crystal; space group; method; result; expt.
zirconium dichloride (ZrCl₂); P6₃/mmc; HSE06+D3; volume per atom 20.4 Å^3/atom; ZrCl2 (R3m): volume = 21.33 Å³/atom (diffraction)
Li₅BiO₅; C2/m; DD-r2SCANH with spin-orbit coupling; theoretical bandgap 4.30 eV; -
Sc₂InC; P6₃/mmc; GGA-PBEsol; resistivity of a square wire of width 8 nm at 300 K 33.0 μΩ-cm; -
Li₂SnO₂; P2₁/m; r²SCAN; electron effective mass 0.52 m_e; -